First-principles data

formula; space group; system; experiment; theory; remark; result
Bi1 Ga1 O3; Pcca; -; -; HSE06; -; theoretical smallest direct band-gap energy E_g,dir 3.17 eV
O6 Rh1 Ru2; Cmmm; -; -; r2SCAN; -; enthalpy of formation -1.14 eV atom⁻¹
Mg2 O4 Ta1; C222₁; -; -; r2SCAN; -; average volume per atom 11.3 Å^3/atom
H2 I1 Rb1 Se1; Pmma; -; -; r2SCAN+rVV10; -; magnetic moment 0.00 μ_B/atom
Ga3 Ir4 Mn1; R3̄m; -; -; r2SCAN; -; enthalpy of formation -0.50 eV atom⁻¹
Ag2 Mg1 W1; Pmma; -; -; r2SCAN; -; magnetic moment 0.00 μ_B/atom
C2 F8 Si1; C2; -; -; optB86b-vdW; -; enthalpy of formation -1.93 eV atom⁻¹
SrAuSnF7; P1; -; -; r2SCAN; -; "ρ_calc 5.46 g/cc; energy relative to the most stable decomposition products 53 meV/atom; atomization energy per atom 4.23 eV atom⁻¹; density of states at the Fermi energy 0.09 per eV per atom"
LiNiMnO4; Imma; u: 13.0, double counting: following, bands: pbesol, kelvin: 600; -; PBEsol+DMFT at 600 K with U = 13 eV; -; share of the density of states projected onto magnetic ions at the poorer gap edge in dynamical mean-field theory (0 if there is no gap or a wide band sets it) 0.00 %
Au5B3O12; Pccm; no spin; -; r2SCAN; -; enthalpy of formation -0.95 eV atom⁻¹
In1 Nb2 Sn1 V4; P4/mmm; (103) facet; -; PBEsol; -; work function φ 3.99 eV
Cu1 Si1 V1; Pnma; -; -; r2SCAN; -; "ρ_calc 6.25 g/cc; energy relative to the most stable decomposition products 67 meV/atom; atomization energy per atom 4.72 eV atom⁻¹; density of states at the Fermi energy 0.33 per eV per atom"
Ir1 Sb1 Te1; P2₁3; -; -; derived from VASP (r2SCAN) and from the RPA on formation and cohesion (on r2SCAN's orbitals); -; RPA–DFT formation energy discrepancy 0.02 eV atom⁻¹
Al6 Mg1 Ni4 O16 Si1; I4̄2d; -; -; r2SCAN; -; "ρ_calc 4.48 g/cc; atomization energy per atom 5.94 eV atom⁻¹"
Al4 Co3 Rh4 Zn1; P4/mmm; -; -; r2SCAN; -; "G 109 GPa; modulus of elasticity in tension 276 GPa"
Mg1 O8 Pd1 W2; P4₂/mmc; -; -; r2SCAN; -; average volume per atom 26.0 Å^3/atom
Li1 O4 Tc1; P2₁/c; -; -; r2SCAN; -; "G 15 GPa; modulus of elasticity in tension 37 GPa"
Ag1 Li2 O4 V1; Pmn2₁; -; -; HSEsol; -; magnetic moment 0.00 μ_B/atom
ZrB8; R-3m; -; -; r2SCAN; -; magnetic moment 0.00 μ_B/atom
NiMoO3; Cmcm; -; -; r2SCAN+U; -; theoretical E_g 2.36 eV
F4 K1 Mo1 Na1 O2; P4/nmm; -; -; HSE06 with spin-orbit coupling; -; "HSE06 direct–fundamental gap difference including SOC 0.00 eV; HSE06 band gap reduction due to spin-orbit coupling 0.00 eV"
Li4MnTiTa3S9; R3m; -; -; r2SCAN+rVV10; -; "maximum local magnetic moment 3.85 μ_B; saturation magnetic polarisation J_s 0.00 T; absolute value of the spin polarization at E_F 0.00 %; energy by which FM order is favored over the best competing order -145 meV per magnetic atom"
Nb1 O2; P2₁/c; (100) facet; -; r2SCAN; -; specific surface energy 1.21 J/m^2
Cr5 F30 Hg1 Sc5; Amm2; -; -; r2SCAN+U; -; average volume per atom 15.1 Å^3/atom
Ba2 Cu1 Mn2 N3 Ni1; Immm; -; -; r2SCAN; the magnetic order is undecided; "maximum local magnetic moment 3.43 μ_B; saturation magnetic polarisation J_s 0.00 T; absolute value of the spin polarization at E_F 0.00 %; energy by which FM order is favored over the best competing order -748 meV per magnetic atom"
C1 Ta3 Ti1; Pm; -; -; r2SCAN; -; enthalpy of formation -0.40 eV atom⁻¹
Fe2 O19 Ti8; Amm2; -; -; r2SCAN+U; -; enthalpy of formation -2.96 eV atom⁻¹
As2 Se3 V3; P2₁/m; -; -; HSE06+D3; the magnetic order is undecided; "maximum local magnetic moment 2.16 μ_B; saturation magnetic polarisation J_s 0.00 T; energy by which FM order is favored over the best competing order -46 meV per magnetic atom"
Cu1 H1; P6₃mc; -; density 6.38 g/cm³ (wurtzite (B4)); r2SCAN; -; "ρ_calc 6.81 g/cc; energy relative to the most stable decomposition products 116 meV/atom; atomization energy per atom 3.00 eV atom⁻¹"
ThCr2Si2-type BaPd2As2; I4/mmm; -; -; r2SCAN; -; magnetic moment 0.00 μ_B/atom
pyrite CoS₂; -; -; ordered moment 0.9 μB (pyrite type, for Co, neutron diffraction and NMR), saturation moment per atom 0.3 μB (cubic pyrite); r2SCAN; -; "maximum local magnetic moment 1.05 μ_B; saturation magnetic polarisation J_s 0.28 T; absolute value of the spin polarization at E_F 100 %; energy by which FM order is favored over the best competing order 68 meV per magnetic atom"
L10 NiCu; P4/mmm; -; Cu0.5Ni0.5 (alloy, Fm-3m): Young's modulus 200 GPa (film, homogeneous annealed foil, (111) texture, in-plane, microtensile test); PBEsol; -; "G 75 GPa; modulus of elasticity in tension 200 GPa"